Simulation summary

Within SOGGA, CaMgZn2Al in I-4m2 (+0.75% biaxial strain in the (001) plane) is found to have an atomic volume of 20.3 Å³/atom. Within DFT (PBEsol), ZrNbAl₆ in Cmmm, orthorhombic is found to have an atomic volume of 16.4 Å³/atom. Measurements on MgTiO3 (R-3) find a bulk modulus of 161 GPa (single crystal, high-pressure single-crystal X-ray diffraction). geikielite (magnesium titanate) in R3̄, rhombohedral was studied in PET-OMAD-S (machine-learned potential), where its B0 equals 168 GPa. Ba₂PtZnN in P4/mmm, tetragonal was studied in DFT-LDA (remark: doubtful: it includes the strain energy of another functional's geometry), where its formation energy per atom equals -0.51 eV per atom. Experiment gives SbSBr (Pnma) at ambient pressure a volume of 26.01 Å³/atom (diffraction). SbSBr (antimony sulfobromide) in C2/m, monoclinic (at 4 GPa) was studied in HSE06+D3, where its atomic volume equals 23.8 Å³/atom. Within DFT (r2SCAN), RbCrF₆ in R3̄, rhombohedral is found to have an atomic volume of 14.9 Å³/atom. CaAu₂Al in R3̄m, rhombohedral was studied in PET-OMAD-S (machine-learned potential), where its formation energy per atom equals -0.62 eV per atom. Within DFT (r2SCAN), Al2GeSe in I-42d (+3% biaxial strain in the (001) plane, other dimensions held) is found to have a static εr of 13.1.